[DFT (PBEsol)] NaZnP [#194]: mean atomic volume = 19.7 Å³/atom
[r²SCAN+rVV10] Hg2O [#63]: mean atomic volume = 19.2 Å³/atom
[r²SCAN+rVV10] K4OI2 [I4/mmm]: mean atomic volume = 33.6 Å³/atom
[r2SCAN meta-GGA] HoRh3O6 [#12]: mean atomic volume = 12.3 Å³/atom
[HSE06+D3] HgHSO4 [#14]: mean atomic volume = 14.2 Å³/atom
[r2SCAN meta-GGA] LiZrSiAs [#129]: mean atomic volume = 16.7 Å³/atom
[r²SCAN+rVV10] CaCu5-type YNi5: mean atomic volume = 13.1 Å³/atom; vs experiment: volume = 13.58 Å³/atom (diffraction)
[r²SCAN+rVV10] NaI [#194]: mean atomic volume = 32.7 Å³/atom; vs experiment: NaI (Fm-3m): volume = 33.90 Å³/atom (diffraction)
[r2SCAN meta-GGA] LiCaSb [P63mc]: mean atomic volume = 24.7 Å³/atom
[HSE06 hybrid DFT] PO2 [#9]: mean atomic volume = 14.9 Å³/atom
[r2SCAN meta-GGA] NbPtSi [Pnma]: mean atomic volume = 15.2 Å³/atom; vs experiment: volume = 15.00 Å³/atom (diffraction)
[r²SCAN+rVV10] RbAu2 [Pmma]: mean atomic volume = 27.1 Å³/atom
[optB86b-vdW] NaSnP [#186]: mean atomic volume = 25.4 Å³/atom
[r2SCAN meta-GGA] Cs3GaWO6 [#10]: mean atomic volume = 22.1 Å³/atom
[r2SCAN meta-GGA] HgZn2(PO4)2 [#2]: mean atomic volume = 15.1 Å³/atom
[r²SCAN+rVV10] ScZrTc [#107]: mean atomic volume = 19.8 Å³/atom
[r2SCAN meta-GGA] ZrCoGeH [#129]: mean atomic volume = 12.0 Å³/atom
[r2SCAN meta-GGA] TiBeSi [#187]: mean atomic volume = 12.6 Å³/atom
[r2SCAN meta-GGA] HfPd [#63]: mean atomic volume = 18.5 Å³/atom
[r²SCAN+rVV10] K2Na6Ni3Ga4 [#164]: mean atomic volume = 30.2 Å³/atom
[r2SCAN meta-GGA] Hg3TeO6 [#206]: mean atomic volume = 15.7 Å³/atom; vs experiment: volume = 14.97 Å³/atom (diffraction)
[r2SCAN meta-GGA] NaZnScSe3 [#160]: mean atomic volume = 23.0 Å³/atom
[r²SCAN+rVV10] Ba2Sb3 [#71]: mean atomic volume = 35.7 Å³/atom
[r²SCAN+rVV10] HgPt4Se2S3 [#15]: mean atomic volume = 20.2 Å³/atom